{"formula": "monoclinic ordered Si0.5Ge2.5N4", "sg": "Pm", "case": "+1.6% biaxial strain parallel to (001), zero out-of-plane strain", "xc": "HSE06@PBE", "computed smallest direct gap [eV]": 3.680}
{"formula": "trigonal ordered MoVS3.5Te0.5", "sg": "P3m1", "xc": "PBE+D3(BJ)", "magnetization M [μB per atom]": 0.1}
{"formula": "HfZrO4", "sg": "Pmmn", "case": "+1% biaxial strain in the (001) plane", "xc": "GLLB-SC", "remark": "doubtful", "m_h* (harmonic average over directions) [m_e]": 1.635}
{"formula": "rhombohedral HfSnO4", "sg": "R-3m", "xc": "DFT (PBEsol)", "computed smallest direct gap [eV]": 2.784}
{"formula": "rhombohedral LaScSb2O6", "sg": "R3m", "xc": "revPBE", "computed band-gap energy [eV]": 3.5}
{"formula": "monoclinic PtPdNi2", "sg": "C2/m", "xc": "WC", "electronic density of states near the Fermi level (within about 0.2 eV) [states/eV per atom]": 1.466, "average v_F [10⁵ m/s]": 2.616, "spin polarisation of the electronic states near the Fermi level [%]": -70.56, "largest single-site spin moment (m_max) [μB]": 0.830}
{"formula": "orthorhombic Rb2VOF4", "sg": "Cmcm", "xc": "PBE+U", "magnetization M [μB per atom]": 0.1}
{"formula": "orthorhombic SnWO5", "sg": "Amm2", "xc": "PET-OMat-S (machine-learned potential)", "lowest zone-centre optic mode frequency (negative when imaginary) [1/cm]": 27.07}
{"formula": "cubic Sc2AgSn", "sg": "F-43m", "xc": "r2SCAN meta-GGA", "computed band-gap energy [eV]": 0.0}
{"formula": "BaPd2As2", "sg": "P4/mmm", "xc": "DFT (PBE)", "V/N [Å^3/atom]": 23}
{"formula": "monoclinic ordered Na0.5Li0.5AsSe2", "sg": "Cm", "case": "ε_[010] = +1%, uniaxial", "xc": "DFT (PBEsol)", "a-axis lattice constant [angstrom]": 5.580, "lattice constant b [angstrom]": 5.537, "unit cell dimension c [angstrom]": 11.66, "density ρ [g cm⁻³]": 4.580, "mean NN distance [angstrom]": 2.472, "shortest As nearest-neighbour distance [angstrom]": 2.330}
{"formula": "hexagonal HfSeTe", "sg": "P-6m2", "case": "fixed MoSeTe cell", "xc": "DFT (PBEsol)", "electronic density of states near the Fermi level (within about 0.2 eV) [states/eV per atom]": 0.705}
{"formula": "monoclinic ordered PbS0.25Se0.25Te0.5", "sg": "C2/m", "xc": "DFT-LDA", "remark": "doubtful: it includes the strain energy of another functional's geometry", "formation energy from the elements [eV/atom]": -0.4}
{"formula": "rhombohedral Mn2NBr", "sg": "R-3m", "xc": "r2SCAN meta-GGA", "remark": "not the ground state", "magnetization M [μB per atom]": 2.5}
{"formula": "orthorhombic CdCl2 (cadmium chloride)", "sg": "Ibam", "xc": "PBE+D3(BJ)", "V/N [Å^3/atom]": 28, "measured": "CdCl2 (R-3m): volume = 24.94 Å³/atom (diffraction)"}
{"formula": "cubic ScGaO3", "sg": "Pm-3m", "xc": "optB88-vdW", "lowest zone-centre optic mode frequency (negative when imaginary) [1/cm]": -285.3}